| formula | space group | system | functional | remark | result | experiment |
|---|---|---|---|---|---|---|
| Nb2Ti3V4 | P-3m1 | +2% (0001) biaxial strain | r2SCAN+SOC | - | volume 16 Å³/atom | - |
| WSeBr2I2 | P1 | - | HSE06 hybrid DFT | doubtful | hole mass (harmonic mean over directions) 1.348 m_e | - |
| KBa2BiO5 | Immm | - | LAK | - | formation energy -2.1 eV/atom | - |
| Co4Pt3Ni3 | P3m1 | - | EAM (force field) | - | elastic constant C44 59.76 GPa; Poisson's ratio (Hill average) 0.358; longitudinal speed of sound in a polycrystal 4.420 km/s; transverse speed of sound in a polycrystal 2.077 km/s; elastic Debye temperature 302.1 K | - |
| GaIn3N3As | P3m1 | - | r2SCAN meta-GGA | - | volume 17 Å³/atom | - |
| Sn3GeSe4 | R3m | - | SCAN | doubtful: it includes the strain energy of another functional's geometry | formation energy -0.3 eV/atom | - |
| Zr2Pt2Se5Te3 | P3m1 | +2.4% (0001) biaxial strain | TASK | - | density of states within about 0.4 eV of the Fermi level 0.281 states/eV per atom | - |
| SnZrS3Te | P3m1 | - | rev-vdW-DF2 | - | formation energy -0.9 eV/atom | - |
| Au3Cd2AsO6 | C2/m | - | GGA-PBEsol | - | density of states within about 0.4 eV of the Fermi level 0.184 states/eV per atom | - |
| C6H12N2PdS4 | P-1 | - | HSE06+D3 | - | calculated smallest direct gap 3.580 eV | - |
| BaCaMnO4 | I4mm | - | r2SCAN meta-GGA | doubtful | mean electron effective mass 0.41 m_e | - |
| V2PdPtGe2 | Pmc2_1 | - | MACE-MPA-0 (machine-learned potential) | not the ground state | volume 15 Å³/atom | - |
| Ag2CuAsS4 | Fmm2 | - | GGA-PBEsol | - | energy relative to the I-4 order 26.00 meV/atom | - |
| BiSb3Te6 | C2/m | C2/m site ordering, fraction of unlike pairs = 37% | GGA-PBEsol | doubtful: the k-mesh, or the interpolation on it, may be too coarse | lattice constant a 7.334 Å; lattice constant b 23.01 Å; lattice constant c 7.895 Å; β of the conventional cell 111.3 ° | - |
| Pd4CuAu | C2/m | - | GGA-PBEsol | - | density of states within about 0.2 eV of the Fermi level 1.380 states/eV per atom | - |
| B20 manganese silicide | P2_13 | - | DFT-LDA | - | density of states within about 0.2 eV of the Fermi level 0.900 states/eV per atom; spin polarisation near the Fermi level -12.83 %; largest spin moment on one atom 0.732 μB | ordered moment = 0.4 μB (cubic B20, for Mn, 0 K) |